K2PtC2 [P-3m1] | optB88-vdW | volume per atom 23.8 Å³ per atom
titanium monocarbide (TiC) [#194] | SCAN | volume per atom 12.0 Å³ per atom [observed: TiC (Fm-3m): volume 10.13 Å³/atom (diffraction)]
hafnium zirconium titanium silicide Hf$_{3}$ZrTi$_{4}$Si$_{8}$ [#6] | DFT-PBEsol | volume per atom 15.7 Å³ per atom
indium(III) arsenide (InAs), +2% biaxial strain parallel to (001) | revPBE | volume per atom 30.8 Å³ per atom [observed: unstrained InAs (F-43m): volume 27.79 Å³/atom (diffraction)]